Computed values

Crystal & Symmetry & Case & Method & Remark & Result & measured \\
\hline
Sn₃AgAu₄Sr₂ & P4̄m2 & - & r²SCAN-L & doubtful: it includes the strain energy of another functional's geometry & ΔH_f -0.48 eV/atom & - \\
ordered PbCd₀.₅Zn₀.₅Se₂ & Pm & - & HSE06 hybrid DFT & - & ΔH_f -0.61 eV/atom & - \\
Li₄BaSb₂ & R3̄m & - & SCAN+rVV10 & - & computed E_g^dir 1.462 eV & - \\
ordered Hg₀.₇₅Zn₀.₂₅S₀.₅Te₀.₅ & P3m1 & (0001) biaxial strain, ε = +1.2% & SevenNet-l3i5+D3(BJ) (machine-learned potential) & - & volume 29.0 Å³ per atom & - \\
Mg₃AsCl₃ & Pm & - & GAM & - & ΔH_f -1.04 eV/atom & - \\
ZnAg₄La₅ & P4/mmm & - & PET-OMAD-S (machine-learned potential) & doubtful: it relaxed to a cell whose proportions differ from the given one's by over 8% & bulk modulus 52 GPa & - \\
Ni₃CoCa₂ & C2/m & in the Ca₂CoPt₃ lattice & DFT-LDA & - & net magnetic moment μ 0.00 μB per atom & - \\
LuY₂La₃O₉ & P3m1 & - & HSE06 hybrid DFT & - & ΔH_f -3.60 eV/atom & - \\
CS₂ & P4₂/mnm & - & GLLB-SC & - & computed E_g^dir 4.777 eV & - \\
MnTaSe₅ & P2₁/m & - & rVV10 & not the ground state & ΔH_f -0.49 eV/atom & - \\
rock-salt GaN & - & +1.5% biaxial strain parallel to (110), zero out-of-plane strain & N12 & - & total energy per atom referenced to zero strain 6.934 meV atom⁻¹; mean in-plane stress σ_∥ (positive = tensile) 8.094 GPa & - \\
Sn₃Ta₂SSe₉ & P3m1 & - & DFT (PBEsol) & - & density of states N(E) averaged over approximately E_F ± 0.4 eV 0.282 states/eV per atom & - \\
C₇H₇FN₂S & P1̄ & at a pressure of 2 GPa & DFT-LDA & - & computed electronic band gap 3.04 eV & - \\
Sr2LuFeO6 & Fm-3m & - & vdW-DF2 & - & net magnetic moment μ 0.30 μB per atom & - \\
CsGeBiI₆ & P3̄1c & - & DFT (PBEsol) & - & longitudinal wave speed c_L in a polycrystal 1.753 km/s; shear sound speed (polycrystalline) 0.844 km/s; elastic Debye temperature θ_D 77.16 K & - \\
Sr2AgSn & P21/m & - & HSE06 hybrid DFT & - & density of states N(E) averaged over approximately E_F ± 0.2 eV 0.547 states/eV per atom & - \\
C₁₆H₁₀HgN₄S₄ & C2 & at a pressure of 2 GPa & r²SCAN+D4 & - & computed electronic band gap 2.52 eV & - \\
Zr₂Te & P6₃/mmc & in the Ti₂Te lattice & BLYP & - & density of states N(E) averaged over approximately E_F ± 0.2 eV 0.466 states/eV per atom & - \\
Co₈TiNb₂Ta & P3m1 & - & DFT (PBEsol) & - & lowest zone-centre optic mode frequency (negative when imaginary) 39.91 cm⁻¹ & - \\
SrHOCl & P6₃mc & - & r2SCAN meta-GGA & - & volume 18.6 Å³ per atom & - \\
CaCsSbCl₆ & P312 & (0001) biaxial strain, ε = +0.5% & r2SCAN meta-GGA & - & strong-absorption edge at α = 10 × 10⁴ cm⁻¹ 3.918 eV; reflectance (589 nm) 9.159 %; refractive index at a wavelength of 589 nm 1.868; extinction coefficient k at 589 nm 0.000; refractive index at a wavelength of 193 nm 1.734; extinction coefficient k at 193 nm 1.994 & - \\
ordered Cs₀.₅K₀.₅NbO₃ & Amm2 & - & DFT (PBEsol) & - & CBM effective mass 0.62 m_e & - \\
ordered Si₄Sn₀.₅Ge₂.₅C & Fmm2 & +0.75% [100]/[010] shear strain & DFT (PBEsol) & - & density of states N(E) averaged over approximately E_F ± 0.4 eV 0.168 states/eV per atom; total energy per atom referenced to zero strain 0.128 meV atom⁻¹; shear stress component 0.291 GPa & - \\
LiZrCoPb & P42/mmc & - & r²SCAN+rVV10 & - & density of states N(E) averaged over approximately E_F ± 0.4 eV 0.321 states/eV per atom; spin polarization near the Fermi level -23.02 %; maximum site-projected spin moment 1.171 μ_B; E − E(F4̄3m ordering) 156.2 meV atom⁻¹ & - \\
V₂SrO₅ & Pmmn & - & HISS & - & CBM effective mass 1.32 m_e & - \\
K2CdCl2Br2 & I4/mmm & - & SCAN & doubtful & directional harmonic mean hole mass ⟨1/m_h*⟩⁻¹ 1.673 m_e & - \\
CsMnBr3 & P63/mmc & +2% biaxial strain in the (0001) plane & BEEF-vdW & not the ground state & volume 37.4 Å³ per atom & unstrained CsMnBr3 (P63/mmc): volume 32.76 Å³/atom (diffraction) \\
ordered HfMo₀.₅W₀.₅O₅ & Pm & (001) biaxial strain, ε = -0.5% & MACE-MPA-0 (machine-learned potential) & - & total energy per atom referenced to zero strain 0.663 meV atom⁻¹; mean in-plane stress σ_∥ (positive = tensile) -1.603 GPa & - \\
BiNi2GaO6 & R3 & -1.2% biaxial strain in the (11-20) plane & DFT (PBEsol) & - & volume 10.3 Å³ per atom & - \\
C₁₄H₈S₂ & P2₁/c & - & HSE06+D3 & - & computed electronic band gap 3.50 eV & - \\
Ag₃Au₈ & C2/m & - & DFT (PBEsol) & - & computed electronic band gap 0.00 eV & - \\
PtHfS₃Te & P3m1 & - & vdW-DF-C09 & doubtful: the gap is so narrow that the bands may be crossed or inverted & computed E_g^dir 0.869 eV & - \\